We ran DFT (PBE) on CdNaO2 (P4/mmm) and found that its density of states within about 0.2 eV of the Fermi level is 1.139 states/eV per atom and its mean Fermi velocity is 1.712 10⁵ m/s.
We ran MACE-MPA-0 (machine-learned potential) on CoPtPd2Si4 (Pm, monoclinic) (uniaxial strain ∥ [001]: +1.5%) and found that its volume is 14.2 Å³/atom.
When NiAl3 (nickel trialuminide) (I4/mmm, tetragonal) is calculated with DFT (PBE) (remark: without LO-TO splitting), the highest zone-center phonon is 366 cm-1.
We ran DFT (PBEsol) on anti-Th3P4-type La4Bi3 and found that its volume is 32.9 Å³/atom.
When a two-dimensional structure of VS2 (vanadium(IV) sulfide) (uniaxial ΔL/L0 = +3% along the in-plane direction orthogonal to a shortest lattice vector) is calculated with SevenNet-0 (machine-learned potential), the lowest optical phonon at the zone centre (negative if imaginary) is 72.25 cm⁻¹.
We ran MACE-MPA-0 (machine-learned potential) on Zr3N2O3 (Cmc21) (+2.25% biaxial strain in the (001) plane) and found that its energy relative to the unstrained cell is 14.02 meV/atom and its mean in-plane stress, positive in tension is 6.551 GPa.
We ran PET-OMAD-S (machine-learned potential) on Ti3V3Al2C4 (P3m1, trigonal) and found that its elastic constant C44 is 139.2 GPa.
When Sc2AlN3 (P-3m1, trigonal) is calculated with DFT (PBE), the formation energy is -1.62 eV/atom.
When CsFeAs3O9 (P-6c2) is calculated with r2SCAN meta-GGA, the magnetic moment is 0.29 μB/atom.
When B2 AlRh (Pm-3m) is calculated with DFT (PBEsol), the elastic constant C44 is 120.3 GPa, the Poisson's ratio (Hill average) is 0.297, the longitudinal speed of sound in a polycrystal is 6.497 km/s, the transverse speed of sound in a polycrystal is 3.490 km/s and the elastic Debye temperature is 491.8 K.
When K3W4O12 (Im-3m, cubic) (16 GPa) is calculated with r2SCAN meta-GGA (remark: doubtful), the density of states within about 0.4 eV of the Fermi level is 0.161 states/eV per atom.
We ran PET-OMat-S (machine-learned potential) on Co3Cu (P-6m2, hexagonal) and found that its bulk modulus is 172 GPa.
When HfFe6Ge6 (P6/mmm, hexagonal) is calculated with DFT-LDA, the magnetic moment is 0.62 μB/atom.
When Ge2Sb2Te5 (GST225) (Cm, monoclinic) is calculated with DFT (PBE), the volume is 32.2 Å³/atom.
When BaCo2Bi2O (P4/mmm, tetragonal) is calculated with HSEsol, the calculated band gap is 0.00 eV.
We ran DFT (PBE) on L10 AlMn and found that its density is 5.147 g/cm³, its mean distance to the nearest neighbour is 2.615 Å, its lattice constant a is 2.748 Å, its lattice constant c is 3.499 Å and its mean distance from the Al site to its 12 nearest neighbours is 2.659 Å. Experimentally, it has a = 2.77, c = 3.54 Å (τ, tetragonally distorted CsCl type). Experimentally, AlMn (τ (L1_0), P4/mmm) has a density of 5.2 g/cm³.
When a two-dimensional structure of SnGeSe2 (+3.2% in-plane uniaxial strain perpendicular to the shortest lattice vector, other dimensions fixed) is calculated with CHGNet 0.3.0 (machine-learned potential) (remark: without LO-TO splitting), the highest zone-center phonon is 178 cm-1.
When Cu3VSeS3 (R3m) is calculated with DFT (PBEsol), the calculated smallest direct gap is 1.350 eV.
When TiO2 (titanium(IV) oxide) (P3_221, trigonal) is calculated with Buckingham (force field), the volume is 21.4 Å³/atom. Experiment gives TiO2 (P42/mnm) a volume of 10.39 Å³/atom (diffraction).
When ScYN2 (P4/mmm, tetragonal) is calculated with DFT-LDA, the volume is 12.6 Å³/atom.
We ran MEAM (force field) on Fe2CoMn (R3m, rhombohedral) ((0001) in-plane biaxial strain of -1%) and found that its volume is 11.6 Å³/atom.
When Hf2VS6 (C2/m, monoclinic) is calculated with PBE+D3(BJ), the shortest distance from V to its first shell of neighbours is 2.396 Å and the longest distance from V to its first shell of neighbours is 2.407 Å.
When Bi2Sb2SeTe5 (Cm, monoclinic) is calculated with PBE+D3(BJ), the lattice constant a is 19.99 Å, the lattice constant b is 4.293 Å, the lattice constant c is 7.434 Å, the density is 7.235 g/cm³, the mean distance to the nearest neighbour is 2.986 Å and the β of the conventional cell is 97.37 °.
When Ga3As2Sb (I-4m2, tetragonal) (keeping the Al3As2Sb lattice) is calculated with DFT (PBEsol), the elastic constant C44 is 45.52 GPa, the Poisson's ratio (Hill average) is 0.255, the longitudinal speed of sound in a polycrystal is 4.546 km/s, the transverse speed of sound in a polycrystal is 2.609 km/s and the elastic Debye temperature is 295.4 K.